DFT results

Crystal & Symmetry & System & experiment & Functional & Remark & Result \\
\hline
zinc-blende ZnS & F-43m & +1.6% uniaxial strain along [111] & unstrained ZnS (wurtzite, P63mc): size of the birefringence = 0.02; unstrained ZnS (zincblende, F-43m): electronic permittivity = 5, refractive index = 2.4 (300 K) & PBEsol & - & lowest ω_opt(Γ) (< 0 if imaginary) 272.7 cm⁻¹; ⟨ε_∞⟩ 6.073; long-wavelength index of refraction (isotropic average) 2.464; n_e − n_o 0.022 \\
orthorhombic In8AuSb & C222, orthorhombic & - & - & PBEsol & - & DOS near E_F (about ±0.2 eV) 0.480 states/eV per atom \\
trigonal Mg6SSe4Te & P3m1, trigonal & - & - & PBE & - & E_form -1.21 eV atom⁻¹ \\
hexagonal AgFeNdSi3 & P-6m2, hexagonal & - & - & PBE & - & net spin moment 0.57 Bohr magnetons per atom \\
rock-salt HfC & Fm-3m, cubic & - & formation enthalpy = -230.3 kJ/mol (B1, 298 K) & r2SCAN & - & E_form -1.18 eV atom⁻¹ \\
monoclinic AlIn5N4P2 & Cm, monoclinic & +3.6% uniaxial strain along [100] & - & HSEsol & - & calculated energy gap 0.00 eV \\
orthorhombic Zn5MgSe6 & Pmm2, orthorhombic & - & - & PBEsol & - & CBM effective mass 0.11 m_0 \\
rutile TiO2 & - & - & smallest direct gap = 3.2 eV (rutile) & LDA & - & calculated min. direct gap 1.776 eV \\
trigonal Ga3AlAs2Bi2 & P3m1, trigonal & - & - & PET-MAD-S 1.6 (machine-learned potential) & - & bulk elastic modulus 52 GPa \\
Ta3Nb4N7 & C2/m & - & - & MACE-MPA-0 (machine-learned potential) & - & mean atomic volume 11.1 Å³ per atom \\
monoclinic AlGa3O6 & Cm, monoclinic & +2% uniaxial strain along [010], other dimensions held & Al0.5Ga1.5O3 (alloy, monoclinic beta, C2/m): band gap = 5.15 eV (film, XPS energy loss onset) & HSE06@PBE & - & calculated min. direct gap 4.416 eV \\
NbWMo2Se8 & Pmm2 & -0.8% biaxial strain in the (010) plane & - & PBE+D3(BJ) & - & maximum first-shell Mo–neighbour separation r_max 2.530 Å; perpendicular strain ε_⊥ along the (010) normal 0.319 % \\
galena (PbS) & Fm-3m & +1.6% uniaxial strain along [001] & unstrained PbS (halite, Fm-3m): electron mass = 0.16 m_e (density-of-states) & rev-vdW-DF2 & - & CBM effective mass 0.15 m_0 \\
monoclinic Cd2SSe & C2/m, monoclinic & -1.5% biaxial strain in the (100) plane & - & PBE & - & maximum first-shell Cd–neighbour separation r_max 2.977 Å \\
Ga2AsBi & P-4m2 & - & - & SCAN & - & mean atomic volume 22.6 Å³ per atom \\
trigonal CuCo & P3m1, trigonal & +1.5% biaxial strain in the (0001) plane & - & WC & - & net spin moment 0.80 Bohr magnetons per atom \\
NiTe & - & nanosheet & - & PBEsol & - & DOS near E_F (about ±0.2 eV) 0.984 states/eV per atom \\
Mo3Sb2 & R-3m & - & - & r2SCAN & - & DOS near E_F (about ±0.2 eV) 0.653 states/eV per atom \\
hexagonal Zn2CaBaGe2 & P-6m2, hexagonal & - & - & PBE & without LO-TO splitting & top zone-centre optical mode 198 cm⁻¹ \\
Bi2SbGaTe6 & Cm & +1.5% biaxial strain in the (100) plane, other dimensions held & - & LDA & doubtful & DOS near E_F (about ±0.2 eV) 0.111 states/eV per atom \\
rhombohedral MnPbI4 & R-3m, rhombohedral & +0.5% biaxial strain in the (0001) plane & - & PBE+D3(BJ) & - & a-axis length 4.283 Å; length of lattice vector c 41.68 Å; volumetric mass density 5.793 g/cc; ⟨d_NN⟩ 3.069 Å; shortest Pb nearest-neighbour distance 3.207 Å; maximum first-shell Pb–neighbour separation r_max 3.207 Å \\
MoCr2Pb6 & C222 & - & - & PBE & not the ground state; doubtful & volumetric mass density 10.66 g/cc; ⟨d_NN⟩ 3.082 Å; a-axis length 5.729 Å; b-axis length 9.697 Å; length of lattice vector c 8.095 Å; ⟨d_NN⟩ (Pb site, 10-fold coordination) 3.227 Å \\
HfTi7Si8 & Pmmm & - & - & PBEsol & - & DOS near E_F (about ±0.4 eV) 0.585 states/eV per atom \\
InGa2Al2Sb5 & Imm2 & +2% biaxial strain in the (100) plane & - & PBE+D3(BJ) & - & E(ε) − E(0) 7.778 meV/atom; mean biaxial stress (tension positive) 1.990 GPa \\